DFT results

According to PBE+U, rhombohedral Mg4MnO5 in R-3m, no. 166 (uniaxially strained by +0.8% along [0001]) has a net spin moment of 0.50 Bohr magnetons per atom.
According to r2SCAN+rVV10, tetragonal Ca2MoFeSi2 in P-4m2, no. 115 (pressurized to 6 GPa) has a net spin moment of 0.39 Bohr magnetons per atom.
At the WC level, orthorhombic SrCaCo2O5 in Pmmm, no. 47 shows a net spin moment of 0.55 Bohr magnetons per atom.
According to PBE, RePdAgIn in F-43m (at 4 GPa) has a net spin moment of 0.59 Bohr magnetons per atom.
At the PBE level, monoclinic MnFe7 in P2/m, no. 10 shows a net spin moment of 2.01 Bohr magnetons per atom.
According to RPBE, hexagonal MoPI in P-6m2, no. 187 has a net spin moment of 0.32 Bohr magnetons per atom.
When unstrained Fe5Co4Ni (alloy, Im-3m) is measured, the saturation moment per atom is 2.126 μB (300 K, VSM saturation at room temperature). At the PBEsol level, rhombohedral Fe5Co4Ni in R-3m, no. 166 (ε_biax = +2.25% in the (0001) plane) shows a net spin moment of 2.13 Bohr magnetons per atom.
According to LDA, trigonal ordered VSe0.25Te1.75 in P3m1, no. 156 has a net spin moment of 0.18 Bohr magnetons per atom.
According to PBEsol, IrMn in C2/m (+1.5% biaxial strain in the (001) plane) has a net spin moment of 0.00 Bohr magnetons per atom.
At the PBEsol level, tetragonal ordered CeTe0.5S0.5 in P4/mmm, no. 123 (ε_biax = -0.5% in the (100) plane) (remark: doubtful) shows a net spin moment of 0.31 Bohr magnetons per atom.
At the r²SCAN level, VO2 in P42/mnm (on the lattice of NbO2) shows a net spin moment of 0.33 Bohr magnetons per atom.
According to r²SCAN, orthorhombic SrMnCO2 in Pmmm, no. 47 (ε = +2% along [100], all other strain components zero) has a net spin moment of 0.00 Bohr magnetons per atom.
In experiments on MnCoGe (hexagonal Ni2In-type, P63/mmc), the saturation moment per atom is 0.9267 μB (literature measurement). According to PBE, hexagonal MnCoGe in P63/mmc (+0.8% biaxial strain in the (0001) plane) has a net spin moment of 1.04 Bohr magnetons per atom.
At the r²SCAN level, cubic CoCu in Pm-3m, no. 221 shows a net spin moment of 0.87 Bohr magnetons per atom.
At the PBE level, monoclinic MnPt3O8 in C2/m, no. 12 (ε_biax = -0.75% in the (001) plane) shows a net spin moment of 0.25 Bohr magnetons per atom.
According to PBE+U, cubic SnV3O4F6 in Fm-3m, no. 225 has a net spin moment of 0.23 Bohr magnetons per atom.
According to PBE+U, cubic NaSr4V3O12 in Im-3m, no. 229 has a net spin moment of 0.00 Bohr magnetons per atom.
At the r²SCAN level, Sr4RhMnO8 in P4/mmm shows a net spin moment of 0.31 Bohr magnetons per atom.
According to HSE06, NiP2GeSe6 in C2 has a net spin moment of 0.20 Bohr magnetons per atom.
According to WC, a sheet of TiF3 (-1% biaxial strain in its plane) has a net spin moment of 0.25 Bohr magnetons per atom.
According to PBE, tetragonal V2RuFe in P4/mmm, no. 123 has a net spin moment of 0.33 Bohr magnetons per atom.
According to PBEsol, VCo2 in P-3m1 (on the lattice of VCr2) has a net spin moment of 0.64 Bohr magnetons per atom.
Measurements on CoFe (Pm-3m) find a saturation moment per atom of 2.5 μB (0 K). According to PBEsol, CoFe in R-3m has a net spin moment of 2.00 Bohr magnetons per atom.
At the PBE level, tetragonal Mn6RuPtN2 in P4/mmm, no. 123 (ε_biax = +1.5% in the (001) plane) (remark: doubtful) shows a net spin moment of 1.18 Bohr magnetons per atom.
According to PBEsol, tetragonal VNbO4 in I-4m2, no. 119 has a net spin moment of 0.31 Bohr magnetons per atom.
At the AM05 level, rhombohedral MgCoO3 in R-3, no. 148 shows a net spin moment of 0.20 Bohr magnetons per atom.
In experiments on Co2FeAl (Fm-3m), the saturation moment per atom is 1.3 μB (Heusler). At the revPBE level, L21 Co2FeAl shows a net spin moment of 1.25 Bohr magnetons per atom.
According to RPBE, hexagonal V3Mn3Sn2 in P-6m2, no. 187 (ε_biax = +1.6% in the (0001) plane) has a net spin moment of 0.00 Bohr magnetons per atom.
According to PBE+U, tetragonal Sr4ReCrO8 in P4/mmm, no. 123 has a net spin moment of 0.00 Bohr magnetons per atom.
At the optB88-vdW level, orthorhombic ordered FeS0.25Te0.75 in Pmm2, no. 25 (+2% biaxial strain in (100), no Poisson relaxation) (remark: doubtful) shows a net spin moment of 0.54 Bohr magnetons per atom.
According to r²SCAN, tetragonal V2O2Te in I41md, no. 109 has a net spin moment of 0.64 Bohr magnetons per atom.
At the PBEsol level, hexagonal NaMg14V in P-6m2, no. 187 (+1.6% biaxial strain in (0001), no Poisson relaxation) shows a net spin moment of 0.20 Bohr magnetons per atom.